Simulation summary

With PBEsol, we obtain for ScAlB2N4 (space group P3m1) (2 + 2 superlattice) a hole mass (harmonic mean over directions) of 0.930 m_e.

With r2SCAN, we obtain for tetragonal FeNi$_2$Pd (space group P4/mmm) a magnetic moment of 1.27 μB/atom.

With PET-OMat-S (machine-learned potential), we obtain for trigonal Co$_2$Ni$_2$PdPt (space group P3m1) (m/n superlattice, m = 1, n = 1) a shear modulus (Hill average) of 89.55 GPa, a Young's modulus (Hill average) of 233.0 GPa, an elastic constant C11 of 346.7 GPa, an elastic constant C12 of 140.8 GPa, an elastic constant C13 of 108.7 GPa and an elastic constant C33 of 346.7 GPa.

Calculations on trigonal Bi$_2$Mg$_2$Sr (space group P$\bar{3}$m1) with PBE yield a formation energy of -0.60 eV/atom.

With r2SCAN, we obtain for orthorhombic Au$_2$CuIn (space group Pmmm) a formation energy of -0.10 eV/atom.

Calculations on a two-dimensional crystal of MgS$_3$Si (bilayer, parallel stacking, S over Si) with rev-vdW-DF2 (remark: doubtful) yield a work function of 5.13 eV.

When Fe2Hf (Fd-3m) is measured, the saturation moment per atom is 1.12 μB (4.2 K, saturation magnetization). With LDA, we obtain for cubic Laves phase Fe$_2$Hf a magnetic moment of 1.05 μB/atom.

Calculations on orthorhombic HfSi$_2$Ti (space group Pmc2$_1$) (m/n superlattice, m = 3, n = 3) with rev-vdW-DF2 yield a theoretical band gap of 0.00 eV.

With PBE, we obtain for trigonal AgPd (space group P3m1) (m/n superlattice, m = 4, n = 4) a volume of 16.5 Å³/atom.

With r2SCAN+D3(BJ), we obtain for a two-dimensional crystal of BiSbSeTe$_2$ (bilayer, parallel stacking, Te over Se) a theoretical band gap of 0.68 eV.

With r2SCAN, we obtain for tetragonal CCo$_2$FeSn (space group P4/mmm) a density of states within about 0.4 eV of the Fermi level of 0.480 states/eV per atom, a spin polarisation near the Fermi level of -23.50 % and a largest spin moment on one atom of 1.967 μB.

Calculations on monoclinic HfN$_2$Ti (space group C2/m) with LDA yield a density of states within about 0.4 eV of the Fermi level of 0.397 states/eV per atom.

Calculations on Sc2ZrAs2S2 (space group Pmmm) with PBEsol yield a lattice constant a of 5.171 Å, a lattice constant b of 5.275 Å, a lattice constant c of 5.305 Å, a density of 4.534 g/cm³, a mean distance to the nearest neighbour of 2.593 Å and a mean distance from S to its 4 nearest neighbours of 2.615 Å.

With PBEsol, we obtain for SrCa (space group Pmmm) (3 + 3 superlattice) a theoretical band gap of 0.00 eV.

With PBEsol+D3(BJ), we obtain for a two-dimensional crystal of GaInS$_2$ a theoretical band gap of 1.88 eV.

With PBE+D3(BJ), we obtain for a two-dimensional crystal of Sc$_2$SeTe$_2$ (bilayer, 180° twist, Te on top of Se) (remark: doubtful) an electron affinity of 4.90 eV.

With MACE-MPA-0 (machine-learned potential), we obtain for tetragonal FePdPt$_2$ (space group P4/mmm) a bulk modulus of 219 GPa.

With PBE+D3(BJ), we obtain for a sheet of Ta2SiS2 (two layers, turned 180°, S over S) a theoretical band gap of 0.00 eV.

Calculations on a two-dimensional crystal of GaInSSe with LDA (VWN) yield a theoretical smallest direct gap of 1.189 eV.

Calculations on tetragonal AgAuCu$_2$Sn$_2$ (space group I4mm) (m/n superlattice, m = 1, n = 1) with PBEsol yield a density of states within about 0.4 eV of the Fermi level of 0.323 states/eV per atom.

With r2SCAN, we obtain for a sheet of ScSbSe2Te (two layers, parallel, Te over a deeper Se) (remark: doubtful: the smearing may have much effect on the result) an ionization potential of 3.82 eV.

With LDA, we obtain for a sheet of CdCl2 a theoretical band gap of 3.69 eV.

With PBEsol, we obtain for trigonal C$_2$Mo$_2$NbSi$_2$W (space group P3m1) (m/n superlattice, m = 1, n = 1) a volume of 12.6 Å³/atom.

Calculations on Ag4CoCuSn2 (space group Pm) (1 + 1 superlattice) with r2SCAN (remark: doubtful: it includes the strain energy of another functional's geometry) yield a formation energy of 0.19 eV/atom.

With PBEsol, we obtain for monoclinic CdMg$_2$Se$_4$Zn (space group C2/m) a formation energy of -0.82 eV/atom.

Calculations on monoclinic AlAsGaSb (space group Pm) (m/n superlattice, m = 3, n = 3) with PET-OMat-S (machine-learned potential) yield a volume of 26.9 Å³/atom.

Calculations on a two-dimensional crystal of Bi$_2$MnTe$_4$ (bilayer, 180° twist, Te on top of Bi) with LDA yield a theoretical band gap of 0.21 eV.

With PBE+D3(BJ), we obtain for a two-dimensional crystal of GaInSeTe (bilayer, 180° twist, Se on top of In) a lattice constant a of 4.039 Å, a mean distance to the nearest neighbour of 2.639 Å, a height between the outermost atoms of 13.65 Å and a spacing of the two layers' centres of 8.411 Å.

With PBE, we obtain for a two-dimensional crystal of BiS$_4$SbSn (bilayer, parallel stacking, S over S) a theoretical smallest direct gap of 0.822 eV.

With r2SCAN+D3(BJ), we obtain for a sheet of SnS2 (two layers, turned 180°, S over S) a binding energy of the two layers of 0.162 J/m².

Calculations on a two-dimensional crystal of S$_2$Zr (bilayer, parallel stacking, S over S) with r2SCAN yield an electron affinity of 5.39 eV.

With PET-OMAD-S (machine-learned potential), we obtain for trigonal AlB$_2$GaP$_4$ (space group P3m1) (m/n superlattice, m = 2, n = 2) a volume of 15.6 Å³/atom.